trigonal Te (P3121), +2.4% uniaxial strain along [1-100], other dimensions held | MACE-MPA-0+D3(BJ) (machine-learned potential) (remark: doubtful: it relaxed to a cell whose proportions differ from the given one's by over 8%; without LO-TO splitting) | highest optical phonon frequency at Γ 92 cm^-1 [measured: unstrained Te (hexagonal (trigonal) tellurium, P3121): highest zone-centre phonon 141.1 cm⁻¹ (Raman)]
BaZrO2Se (P4/mmm, no. 123), under an applied pressure of 5 GPa | DFT-LDA | theoretical VBM–CBM gap 1.49 eV
Ga2Al2NP3 (Fmm2, no. 42) | HSE06+D3(BJ) | theoretical VBM–CBM gap 1.91 eV
lanthanum gallate (Pm-3m, no. 221) | HSE06@PBE | theoretical Eg^dir 5.279 eV [measured: LaGaO3 (orthorhombic perovskite, Pnma): band gap 4.4 eV]
Zr2FeSe2S2 (Cm, no. 8), (001) plane strained biaxially by +1% | GGA-PBEsol | largest single-site spin moment (m_max) 2.185 μ_B
SnGe (Imm2) | DFT-LDA | electronic density of states near the Fermi level (within about 0.2 eV) 0.092 states/eV per atom
2H-CuAlO2 (P63/mmc) | DFT-LDA | theoretical VBM–CBM gap 2.19 eV
fluorite-type CoSi2 (Fm-3m), +1.2% uniaxial strain along [111] | DFT-LDA | electronic density of states near the Fermi level (within about 0.2 eV) 0.333 states/eV per atom | average electron speed at the Fermi level 7.602 10⁵ m/s | energy relative to the unstrained structure 1.503 meV atom⁻¹ | uniaxial stress (tension positive) 3.109 GPa